Calculated properties

Crystal & Space group & System & experiment & Theory & Result \\
\hline
trigonal Sn$_3$Ta$_3$C$_4$Ge$_2$ & #156 & - & - & rev-vdW-DF2 & V/N 18.2 Å³/atom \\
SnPtCo2O4 & C2/m & -0.8% biaxial strain in the (001) plane & - & PBE & theoretical energy band gap 0.00 eV \\
Au2Ag3In5Sn2 & Cm & - & - & PBEsol & V/N 21.7 Å³/atom \\
tetragonal SrSnO$_2$ & #99 & - & - & LDA & effective mass of electrons 0.82 m₀ \\
hexagonal TiC & #186 & - & TiC (Fm-3m): density 4.94 g/cm³ (theoretical density) & PBEsol & mass density 4.317 g/cc; mean NN distance 2.023 Å; lattice constant a 3.527 Å; c-axis lattice parameter 8.550 Å; average Ti-site bond length (4 nearest neighbors) 2.065 Å \\
monoclinic In$_2$GaN$_3$ & #8 & -1.2% uniaxial strain parallel to [001] & - & PBE & lattice constant a 12.80 Å; cell length b 3.457 Å; c-axis lattice parameter 8.107 Å; mass density 6.533 g/cc; mean NN distance 2.053 Å; shortest Ga nearest-neighbour distance 1.958 Å \\
cubic Zr$_4$CN$_3$ & #221 & - & - & r2SCAN & bulk modulus K 257 GPa \\
trigonal SiO$_2$ & #152 & biaxially strained by +2.4% in the (0001) plane & unstrained SiO2 (P42/mnm): optical gap 8.75 eV (single crystal, 290 K, optical absorption threshold) & LDA & theoretical smallest valence-to-conduction band gap at the same k-point 5.940 eV \\
orthorhombic VWN$_2$ & #44 & +1.6% uniaxial strain parallel to [001] & - & PBE & V/N 9.6 Å³/atom \\
monoclinic GaAl$_7$P$_8$ & #6 & +2% uniaxial strain parallel to [010] & - & LDA & directional harmonic mean hole mass ⟨1/m$_h$*⟩⁻¹ 0.398 m₀ \\
monoclinic Cd4SSeTe2 & Pm & - & - & r2SCAN & directional harmonic mean hole mass ⟨1/m$_h$*⟩⁻¹ 0.239 m₀ \\
tetragonal PbSnTi$_2$O$_6$ & #123 & - & - & r2SCAN & V/N 12.1 Å³/atom \\
wüstite (FeO) & - & biaxially strained by -1% in the (001) plane & - & LAK & theoretical energy band gap 0.00 eV \\
MoNb5CN5 & P3m1 & at 8 GPa & - & r2SCAN & V/N 10.5 Å³/atom \\
rhombohedral MgFeO$_2$ & #166 & - & - & PBEsol & mean density of states in a window of roughly ±0.2 eV centred on E$_F$ 0.428 states/eV per atom; average Fermi velocity 2.056 10⁵ m/s; spin polarization near E$_F$ -100 %; largest local spin magnetic moment μ$_{spin}$ 3.579 Bohr magnetons \\
α-GeTe & R3m & - & Poisson's ratio 0.27 (resonant ultrasound spectroscopy at room temperature), longitudinal speed of sound 3437 m/s, transverse speed of sound 1.959 km/s (rhombohedral, ceramic, 300 K, ultrasonic flaw detector), Debye temperature 215.3 K (rhombohedral, ceramic, 300 K, from elastic constants, derived from ultrasonic sound velocities) & optB88-vdW & single-crystal elastic constant C33 38.35 GPa; single-crystal elastic constant C44 26.25 GPa; Poisson's ratio (Hill) 0.226; isotropic aggregate V$_P$ 3.349 km/s; v$_t$ (polycrystal) 1.994 km/s; Debye temperature derived from elastic moduli 214.9 K \\